First-principles data

crystal & symmetry & system & measured & functional & remark & calculated lowest direct band-gap energy E$_{dir}$ [eV] \\
\hline
TiSi3C4 & P3m1 & -4.5% uniaxial strain along [11-20] & - & GFN1-xTB (tight binding) & - & 0.648 \\
HfTiSn3S5Se5 & P3m1 & -2.25% biaxial strain in the (0001) plane & - & PBE0 & - & 1.196 \\
Li$_2$PdH$_4$ & I4/mmm, #139 & +3% (001) biaxial strain, out-of-plane dimension fixed & - & HSE06@PBE & - & 3.301 \\
ordered Cd$_{0.5}$Zn$_{0.5}$S$_{0.5}$Se$_{0.5}$ & P3m1, #156 & - & Cd0.5Zn0.5S0.5Se0.5 (wurtzite, P63mc): band gap 2.43 eV (film, 300 K, optical transmission) & PBE+D3(BJ) & - & 0.682 \\
CuPt-ordered Ga$_{0.5}$Al$_{0.5}$As & - & at a pressure of 1.5 GPa & - & PBE0@PBE & - & 2.377 \\
ZrSnSi$_2$O$_8$ & Immm, #71 & - & - & DFT (PBEsol) & - & 2.402 \\
zinc-blende boron phosphide & - & uniaxial ε_[110] = -3%, ε$_⊥$ = 0 & BP (F-43m): smallest direct gap 4.25 eV (film, photo- and electroreflectance) & GW (G0W0 from PBEsol) & - & 3.829 \\
ordered Mg$_{0.5}$Cd$_{0.5}$Te & P3m1, #156 & - & - & HSE06@PBE & - & 1.945 \\
YScAlN$_3$ & I4mm, #107 & - & - & DFT-LDA & - & 0.330 \\
ordered Ba$_{0.5}$Sr$_{0.5}$TiO$_3$ & P4/mmm, #123 & - & Ba0.5Sr0.5TiO3 (alloy, Pm-3m): smallest direct gap 3.96 eV (film, optical transmittance) & DFT-LDA & - & 1.855 \\
Cs$_6$ZnSnTe$_6$ & Cm, #8 & - & - & PBE0@PBE & - & 2.647 \\
BaSrHf2O6 & P4/mmm & +0.8% biaxial strain in the (001) plane & - & DFT (PBEsol) & - & 3.881 \\
Cs2NaAlF6 & Fm-3m & - & - & mBJ & - & 10.34 \\
bismuth chloride & - & two-dimensional (2D) nanosheet & - & DFT (PBE) & - & 3.361 \\
In3P2As & I-4m2 & - & - & PBE0 & - & 1.375 \\
Ge3Si3N8 & Pm & +1.6% biaxial strain in the (001) plane & - & HSE06@PBE & - & 4.778 \\
TaNO & C2/m, #12 & +1.6% strain applied along the [001] axis & unstrained TaNO (C2/m): smallest direct gap 2.59 eV (powder, optical) & DFT (PBE) & - & 2.478 \\
HfTiS6 & - & sheet, +2% biaxial strain in its plane & - & HSE06 hybrid DFT & - & 1.577 \\
Mg$_2$LaTaO$_6$ & R$\bar{3}$, #148 & +1% (0001) biaxial strain & - & HSE06@PBE & - & 5.991 \\
Ba2Au3Sc3O8 & R32 & - & - & DFT (PBE) & - & 0.439 \\
Ba$_2$TiSnO$_6$ & Amm2, #38 & - & - & HSEsol & - & 4.199 \\
zirconia & C2/m, #12 & lattice parameters set to TiO$_2$ values & unstrained ZrO2 (monoclinic, P21/c): smallest direct gap 5.3 eV (electron energy loss spectroscopy) & DFT (PBEsol) & doubtful: a control may not isolate what it is meant to, or may not be quite as described & 3.816 \\
ordered LiAl$_{0.25}$Ga$_{0.75}$O$_2$ & P1, #1 & +2.4% (001) biaxial strain, out-of-plane dimension fixed & - & DFT (PBEsol) & - & 3.520 \\
Cs2NiF6 & Fm-3m & - & - & DFT (PBE) & - & 1.780 \\
ScGe2SbTe5 & P3m1 & - & - & GLLB-SC & - & 0.713 \\
AlTaO4 & Cmc21 & - & - & r2SCAN meta-GGA & - & 3.842 \\
fluoroperovskite cesium calcium fluoride & - & +3% (001) biaxial strain, out-of-plane dimension fixed & - & DFT-LDA & - & 6.249 \\
Sn2AsBr & Pmn21 & +2% biaxial strain in the (010) plane & - & HSE06 hybrid DFT & - & 1.147 \\
MnZrO$_3$ & R$\bar{3}$, #148 & -0.8% strain applied along the [1$\bar{1}$00] axis & - & DFT (PBEsol) & - & 1.929 \\
Cs$_2$Cu$_2$TiSe$_4$ & P4$_2$/mcm, #132 & -2% (001) biaxial strain & - & DFT (PBEsol) & - & 1.495 \\
Ge$_3$SeTe$_2$ & C2/m, #12 & - & - & HSE03 & - & 0.422 \\
ordered W$_{0.5}$Mo$_{0.5}$O$_3$ & Pm, #6 & - & - & PBE0@PBE & - & 4.652 \\